Computed values

Al₃Pt₂Ru₂Ti (P4mm, tetragonal) by r2SCAN => near-Fermi-level density of states (DOS, window half-width ≈ 0.2 eV) 0.272 states/eV per atom
Ag₂GeS₃ (Cmc2₁, orthorhombic) by vdW-DF2 => atomic volume 25.3 Å^3/atom; vs lab value: volume 22.06 Å³/atom (diffraction)
TiZr4 (I4/m) by HSEsol => lowest zone-centre optic mode frequency (negative when imaginary) 83.36 cm⁻¹
In₃Sc₆PN₂ (C2/m, monoclinic) by PBEsol => enthalpy of formation -1.16 eV atom⁻¹
Cd₃MgTe₄ (P-43m, cubic) by PET-MAD-S 1.6 (machine-learned potential) => atomic volume 34.8 Å^3/atom
Mo₃Ta₄ (R-3m, rhombohedral), with the lattice vectors of V₄Mo₃ by r2SCAN => mean NN distance 2.607 angstrom, avg. NN distance at the Ta site (14 neighbors) 2.816 angstrom
delafossite AlAgO₂ (R-3m, rhombohedral), biaxial ε_∥ = -1.6%, (0001) plane by rVV10 => atomic volume 11.2 Å^3/atom; vs lab value: unstrained AlAgO2 (P63/mmc): volume 11.09 Å³/atom (diffraction)
wurtzite MgTe (P63mc) by PBEsol+D3(BJ) => theoretical electronic band gap 2.72 eV; vs lab value: band gap 3.49 eV (β, wurtzite, direct)